First-principles data

| compound | space group | case | functional | remark | volume [Å³ per atom] | experiment |
|---|---|---|---|---|---|---|
| IrPdNi4Ge4Si2 | I4mm | - | MACE-MPA-0 (machine-learned potential) | - | 14.0 | - |
| YTi2N3 | I4/mmm | +1% biaxial strain in the (001) plane | TM | - | 11.4 | - |
| C<sub>14</sub>H<sub>16</sub>Cu<sub>2</sub>N<sub>8</sub>S<sub>4</sub> | P-1 | - | r2SCAN+D3(BJ) | - | 10.7 | volume = 11.05 Å³/atom (100 K, diffraction) |
| Mo<sub>2</sub>Co<sub>3</sub>Al | Cmmm | - | r²SCAN | - | 12.3 | - |
| C20H14N2O8 | P-1 | - | r2SCAN+D4 | - | 9.5 | volume = 9.84 Å³/atom (296 K, diffraction) |
| Y<sub>3</sub>ZrRh<sub>4</sub> | P4/mmm | under biaxial strain of +1% in the (001) plane | PET-OMAD-S (machine-learned potential) | - | 18.9 | - |
| Te<sub>2</sub>PtS<sub>6</sub> | C2/m | uniaxially strained by +0.75% along [010] | PET-MAD-S 1.6+D3(BJ) (machine-learned potential) | - | 23.2 | - |
| Mn<sub>2</sub>B | Fddd | under biaxial strain of +3% in the (100) plane | r²SCAN | - | 8.9 | unstrained Mn2B (I4/mcm): volume = 9.29 Å³/atom (diffraction) |
| Al<sub>2</sub>TaC<sub>2</sub> | Immm | - | r2SCAN-L | - | 11.8 | - |
| Nb<sub>4</sub>Ga<sub>2</sub>GeC | P-3m1 | - | r²SCAN | - | 15.8 | - |
| trirutile Fe<sub>2</sub>TeO<sub>6</sub> | - | - | GGA-PBEsol | doubtful | 9.8 | volume = 10.69 Å³/atom (diffraction) |
| CrNi<sub>3</sub> | Pmmm | under biaxial strain of +1% in the (001) plane | LDA | - | 10.2 | - |